Compound; Symmetry; Case; experiment; Theory; Theoretical band gap [eV]
Ta2Nb3As5; R-3m; -; -; DFT (r2SCAN); 0.0
MgCd3S3Se; Pm; -; -; HSE06@PBE; 2.1
lonsdaleite (C); -; -; C (diamond): band gap 5.47 eV (near room temperature); PW91; 3.4
Ba4Ti2PtO10; Cmce; +3% uniaxial strain along [010]; -; hybrid DFT (HSE06); 3.7
Y2Sc2InGa2N7; Imm2; -; -; hybrid DFT (HSE06); 2.2
CuC2N2S2; P-1; -; optical gap 1.3 eV (give or take 0.1, at an unstated temperature, by diffuse reflectance, on a powder); DFT (LDA); 0.0
Be3MgO4; I-42m; -; -; PBE0; 8.5
MgPbGe2N4; Cm; at 2 GPa; -; PBE0@PBE; 2.7
HfS2; P21/c; -; HfS2 (CdI2-type layered hexagonal, P-3m1): band gap 2.01 eV (single crystal, 300 K, optical absorption); HSE06@PBE; 1.7
cubic Rb3Bi; Fm-3m; -; -; SCAN; 0.5
SnMgSe2; P4mm; at 4 GPa; -; rev-vdW-DF2; 0.0
Li2TaNbO6; R3; -; -; AM05; 4.1
HfSnO4; R-3m; -; -; hybrid DFT (HSE06); 3.4
Na2TaNbO6; P4/mmm; -3% biaxial strain in the (001) plane; -; HSE06@PBE; 3.6
SnSiO4; P21; at 1.5 GPa; -; HSE06@PBE; 4.1
Pb2ZrHfO6; Amm2; -; -; DFT (r2SCAN); 3.1